Calculated properties

cubic LaIr2 in Fd-3m was studied in the RPA on formation and cohesion (on PBEsol's orbitals), where its ΔE_f^RPA equals -0.66 eV/atom.
In experiments on ZrPd3 (P63/mmc), the formation enthalpy is -338 kJ/mol, or -0.875 eV per atom. Within the RPA on formation and cohesion (on PBEsol's orbitals), ZrPd3 in R-3m (remark: from hcp Zr) is found to have a ΔE_f^RPA of -0.87 eV/atom.
B2 RhIn was studied in the RPA on formation and cohesion (on PBEsol's orbitals) (remark: from fcc In), where its ΔE_f^RPA equals -0.50 eV/atom.
Within the RPA on formation and cohesion (on PBEsol's orbitals), orthorhombic LiSrAs in Pnma is found to have a ΔE_f^RPA of -1.16 eV/atom and a RPA cohesive energy of 3.09 eV/atom.